First-principles data

rock-salt BaS [Fm-3m] / r²SCAN+rVV10 / bulk modulus B 47 GPa; vs measured: bulk modulus = 55.1 GPa (high-pressure X-ray diffraction)
rhombohedral Ca-Ag-Au-Zn compound CaAgAu2Zn4 [R-3m] / DFT (r2SCAN) / average Ca Bader charge 1.44 e / average Ag Bader charge -0.26 e / average Au Bader charge -1.05 e / average Zn Bader charge 0.23 e
orthorhombic Mg-Ag-In compound Mg2AgIn3 [Pmm2] / DFT (r2SCAN) / real part of the dielectric function at 633 nm -25 / imaginary part of the dielectric function at 633 nm 15
trigonal V4Al2CN [P-3m1] / DFT (r2SCAN) / Drude plasma frequency 3.85 eV / root-mean-square Fermi velocity 3.47 ×10⁵ m/s / ρ_0 × λ 13.4 ×10⁻¹⁶ Ω m² / lowest plasma frequency ω_p 1.66 eV / plasma frequency along the direction where it is highest 4.57 eV / resistivity–mean free path product along the best axis 9.93 ×10⁻¹⁶ Ω m²